r²SCAN run on Eu3GeO in Imma finished: total magnetic moment per atom = 4.20 μB/atom
r²SCAN run on PrNi in Cmcm, (010) surface (remark: on (010), with the saddle 0.01 eV below the gas) finished: NH3 dissociation barrier starting from the gas-phase molecule at the r2SCAN level = 0.00 eV
r2SCAN+rVV10 run on chalcopyrite zinc silicon phosphide in I-42d finished: total magnetic moment per atom = 0.00 μB/atom
derived from HSE06, and from the study of self-trapping (r2SCAN+rVV10, with the carrier's self-interaction removed), with any spin-orbit correction run on Rb3K3Se2S4 in P-62m finished: computed Eg (incl. any SOC shift) − STH level depth = 1.04 eV
r²SCAN run on Ti3GeO8 in C222 finished: Debye velocity vD = 4.46 km/s, maximum sound velocity over all directions = 9.25 km/s, slowest speed of sound in any crystal direction = 3.64 km/s, polycrystalline acoustic impedance = 35.3 MRayl, Cahill minimum thermal conductivity κ_min at room temperature = 1.35 W/m·K
HSE run on Lu2CSe in P63/mmc finished: computed band gap = 0.32 eV
HSE run on ordered Cd0.25Zn0.75Se in Pmn21 finished: computed smallest valence-to-conduction band separation at the same k-point = 2.20 eV, bandgap calculated with spin–orbit coupling (SOC) = 2.07 eV; vs measured: Cd0.25Zn0.75Se (alloy, F-43m): band gap 2.46 eV (film, 15 K, photoluminescence)
r²SCAN run on Nb5SiB2 in I4/mcm, (100) surface finished: work function = 3.36 eV
HSE run on Ag2MgGeO4 in Pc, V_O^0 center finished: change in total cell magnetization due to one vacancy = 0.00 μ_B
r²SCAN run on TlThF5 in P21/c finished: V/N = 16.5 Å^3/atom
r2SCAN+rVV10 run on CaZrSi2O7 in C2 finished: total magnetic moment per atom = 0.00 μB/atom
r²SCAN run on Ag2MgO4 in I41/a finished: V/N = 11.4 Å^3/atom
r²SCAN run on ZnSnAsP in I212121 (remark: no self-trapped carrier was found) finished: self-trapping energy for holes = 0.00 eV
r²SCAN run on TaNiP in Pnma finished: density = 11.77 g/cm³, energy relative to the most stable decomposition products = 1 meV per atom, atomization energy per atom = 6.11 eV/atom, total density of states (TDOS) at EF = 0.13 per eV per atom
r²SCAN run on Fe2Zn5 in C2/m finished: V/N = 13.2 Å^3/atom
HSE run on Bi2Si3O9 in P63/m finished: computed smallest valence-to-conduction band separation at the same k-point = 5.03 eV